First-principles data

crystal  space group  system  theory  remark  result  expt.
2H-WSe2  -  on the r2SCAN+rVV10 structure  G0W0@HSE06  -  theoretical band gap 1.58 eV  band gap = 1.2 eV (layer-type)
thallium tantalum sulfide (TlTaS3)  Pnma, No. 62  -  MS2  -  lattice constant a 9.311 Å; lattice constant b 3.493 Å; lattice constant c 14.352 Å  a = 9.228, b = 3.503, c = 14.209 Å (diffraction, on the paper's own axes)
Ga4Pb4GeS12  P-421c, No. 114  -  MS2  -  theoretical band gap 2.57 eV  band gap = 2.35 eV (tetragonal, approximate)
beta-pyrochlore Os2RbO6  -  -  rVV10  -  formation energy -1.39 eV/atom  -
coulsonite (V2FeO4)  -  -  rVV10  -  bulk modulus 184 GPa  -
FePS3  C2/m, No. 12  -  r²SCAN+rVV10  -  formation energy -0.42 eV/atom  -
wurtzite ZnO  P63mc  -  revPBE  without LO-TO splitting  highest zone-center phonon 496 cm-1  highest zone-centre phonon = 552 cm⁻¹ (the silent B1 mode, at 10 K, by inelastic neutron scattering, on a single crystal)
delafossite CuFeO2  R-3m  -  r2SCAN meta-GGA  the highest of several in any direction; with HSE06's ε∞  LO phonon at Γ 706 cm⁻¹  -
LuIr2  Fd-3m  -  r2SCAN meta-GGA  -  lattice constant a 7.469 Å  a = 7.453 Å (diffraction)
C14 YOs2  P63/mmc  -  MS2  -  lattice constant a 5.257 Å; lattice constant c 8.817 Å  a = 5.303, c = 8.786 Å (MgZn2 type)
perovskite ZnKF3  Pm-3m, No. 221  -  vdW-DF2  -  bulk modulus 70 GPa  bulk modulus = 79.97 GPa (cubic perovskite, 295 K, adiabatic, from single-crystal elastic constants, ultrasonic pulse)
GdNO5H2  P21, No. 4  on the r2SCAN+rVV10 structure  r²SCAN+rVV10 with independent particles and HSE06's gap, where absorption reaches 1 per μm  -  theoretical optical gap 5.61 eV  -
NdN  Fm-3m  -  rVV10  4f levels left out  theoretical band gap 0.00 eV  -
Fe3P  I-4  -  RPBE  -  magnetic moment 1.50 μB/atom  saturation moment per atom = 1.38 μB
La2ZrS5  Pnma  -  r2SCAN meta-GGA  -  formation energy -2.30 eV/atom  -
CdCs2Ge3Se8  P212121, No. 19  -  r2SCAN meta-GGA  -  cohesive energy 3.21 eV per atom  -